Calculated properties

1. ZnBiS2I (space group No. 12): PBEsol elastic Debye temperature 217.9 K
2. β-Si3N4 (space group P63/m), +1.5% biaxial strain in the (0001) plane: r²SCAN energy relative to the unstrained cell 8.484 meV/atom, mean in-plane stress, positive in tension 8.562 GPa
3. MgGaAl (space group No. 107): PBEsol formation energy 0.0 eV per atom
4. CdInPSe (space group No. 160), in the CdInPS lattice: HSE06 calculated smallest direct gap 1.620 eV
5. SrCaAl2 (space group No. 38): r²SCAN density of states within about 0.2 eV of the Fermi level 0.475 states/eV per atom, mean Fermi velocity 5.408 10⁵ m/s, Drude plasma energy (mean over directions) 3.960 eV, resistivity times mean free path, ρλ (mean over directions) 20.82 10⁻¹⁶ Ω m²
6. Ba2MgCd3Sb4 (space group No. 21): SCAN (remark: doubtful: it includes the strain energy of another functional's geometry) formation energy -0.7 eV per atom
7. Pb2Sb2STe4 (space group R3m): LDA electron effective mass 0.27 electron masses
8. BaGa2B2O7 (space group No. 155): PBEsol volume 16 Å³ per atom; vs experiment: BaGa2B2O7 (Cmcm): volume = 12.36 Å³/atom (diffraction)
9. alpha-AgGaO2, ε_[0001] = -3%, uniaxial: r2SCAN+D4 energy relative to the unstrained cell 15.48 meV/atom, uniaxial stress, positive in tension -13.56 GPa
10. Zn3Sc2Os (space group No. 123): SevenNet-0 (machine-learned potential) volume 17 Å³ per atom
11. Mg2GeO4 (space group No. 74), ε_[001] = +2%, uniaxial: PET-OMat-S (machine-learned potential) (remark: without LO-TO splitting) highest zone-center phonon 746 cm⁻¹; vs experiment: unstrained Mg2GeO4 (Fd-3m): highest zone-centre phonon = 777 cm⁻¹ (powder, Raman)
12. AuBiS2 (space group No. 166), +1.5% equibiaxial strain in (0001), other strain components zero: N12 energy relative to the unstrained cell 2.799 meV/atom, mean in-plane stress, positive in tension 1.224 GPa
13. Ba3FeBi2O9 (space group No. 164), under an applied pressure of 1.5 GPa: OFR2 density of states within about 0.4 eV of the Fermi level 0.127 states/eV per atom, spin polarisation near the Fermi level 20.64 %, largest spin moment on one atom 3.588 μB
14. Co2FeAl (space group No. 225), biaxially strained by -1% in the (001) plane: rMS-RPBEl magnetic moment 1.2 μB per atom; vs experiment: unstrained Co2FeAl (Fm-3m): saturation moment per atom = 1.38 μB (at 4.2 or 5 K)
15. tetragonal CsAgCl2: PBEsol formation energy -1.3 eV per atom
16. Mg2Pd3Si (space group No. 166): BEEF-vdW volume 17 Å³ per atom
17. RbBr2 (space group No. 12): PET-OMat-S+D3(BJ) (machine-learned potential) volume 41 Å³ per atom
18. Nb4CN (space group No. 65): r²SCAN volume 14 Å³ per atom
19. CsBeSb (space group No. 187): rSCAN (remark: doubtful: it includes the strain energy of another functional's geometry) formation energy -0.3 eV per atom
20. BaTaNbO6 (space group No. 8): rMGGAC electron effective mass 1.36 electron masses
21. Hg3CdSe2Te2 (space group R3m): Stillinger-Weber (force field) shear modulus (Hill average) 18.09 GPa, Young's modulus (Hill average) 48.05 GPa, elastic constant C11 72.41 GPa, elastic constant C12 34.19 GPa, elastic constant C13 32.50 GPa, elastic constant C33 76.77 GPa
22. NaZnAsO4 (space group I-4): LDA (remark: doubtful: it relaxed to a cell whose proportions differ from the given one's by over 8%) hole mass (harmonic mean over directions) 2.541 m_e
23. Ti2PdZn (space group No. 139): PET-OMat-S (machine-learned potential) shear modulus (Hill average) 17.83 GPa, Young's modulus (Hill average) 50.87 GPa, elastic constant C11 125.3 GPa, elastic constant C12 107.1 GPa, elastic constant C13 101.0 GPa, elastic constant C33 178.8 GPa
24. PtIrNi2Si2 (space group No. 156): r²SCAN density 11.76 g/cm³, mean distance to the nearest neighbour 2.331 Å, lattice constant a 3.878 Å, lattice constant c 6.078 Å, mean distance from the Ir site to its 10 nearest neighbours 2.627 Å
25. GeSi4C5 (space group No. 44): GFN1-xTB (tight binding) electron effective mass 0.41 electron masses
26. Ba2TiNbO6 (space group Fm-3m): r²SCAN formation energy -3.3 eV per atom
27. KAlBiH (space group No. 156): WC volume 26 Å³ per atom
28. Nb2AsP (space group No. 7): PBEsol volume 16 Å³ per atom
29. CuGeTe (space group No. 31), in the PdGeTe lattice: optPBE-vdW density of states within about 0.2 eV of the Fermi level 0.527 states/eV per atom
30. Zn2TeSe (space group No. 8), +2.4% equibiaxial strain in (001), other strain components zero: PBEsol (remark: doubtful) mean electronic relative permittivity 6.955, long-wavelength refractive index (mean over directions) 2.637
31. VNb4N5 (space group No. 187): r²SCAN formation energy -1.3 eV per atom
32. SrCaAl (space group No. 129): r2SCAN+D3(BJ) volume 35 Å³ per atom